{"formula": "O6PbPuSr2", "sg": "P21/c, monoclinic", "xc": "r2SCAN+U", "mean net atomic charge of Sr from Bader analysis [e]": 1.63, "mean net atomic charge of Pb from Bader analysis [e]": 1.42, "mean net atomic charge of Pu from Bader analysis [e]": 2.61, "mean net atomic charge of O from Bader analysis [e]": -1.21}
{"formula": "C30H22", "sg": "P-1", "xc": "r2SCAN+rVV10", "atomic volume [Å³/atom]": 9.3, "experiment": "volume 9.72 Å³/atom (100 K, diffraction)"}